Simulation summary

LDA predicts that LiVSe2 in R3m (+0.75% biaxial strain in the (0001) plane) has an orientationally averaged effective hole mass (harmonic average) of 1.197 mₑ, a strain energy of 0.954 meV per atom and an average in-plane stress (tensile positive) of 1.370 GPa. r2SCAN predicts that AuBe5-type UNi$_{5}$ has a lowest zone-centre optic mode frequency (negative when imaginary) of 91.54 cm^-1. r2SCAN gives Ni$_{3}$Se$_{2}$ (trinickel diselenide) in Cmcm a V/N of 13.8 A^3/atom. When Ni3Se2 (R32) is measured, the volume is 15.21 Å³/atom (diffraction). HSE06 predicts that InGeTe2 in P4/mmm (remark: doubtful: it includes the strain energy of another functional's geometry) has a ΔE$_{f}$ of -0.16 eV atom⁻¹. TASK predicts that Pb4Ga4GeS12 in P-421c has a theoretical minimum direct band gap of 3.643 eV. In experiments on it, the band gap is 2.28 eV (optical absorption edge). PBEsol predicts that Pd4In3Sn3 in P-1 has a V/N of 20.1 A^3/atom. HISS predicts that USiS in P4/nmm (under biaxial strain of +1.6% in the (001) plane) has a magnetization M of 0.66 μB/atom. r2SCAN+SOC predicts that Sc$_{3}$HfAg$_{4}$ in I4/mmm (ordered I4/mmm structure with 50% unlike-atom pairs) (remark: doubtful: it includes the strain energy of another functional's geometry) has a ΔE$_{f}$ of -0.17 eV atom⁻¹. PBEsol gives Al$_{3}$In$_{2}$N$_{2}$Sb$_{3}$ in Cm a density of electronic states g(E) within roughly 0.2 eV on either side of the Fermi level of 0.116 states/eV per atom. TPSSh gives ordered Sn$_{0.75}$Ge$_{0.25}$Te in Fmmm a theoretical electronic band gap of 0.20 eV. r2SCAN predicts that Zr4TiMoN6 in Amm2 has a V/N of 11.3 A^3/atom. HSE06 gives HfSn$_{3}$S$_{7}$Se in R3m (under biaxial strain of -1.6% in the (0001) plane) an electron effective mass of 0.39 mₑ.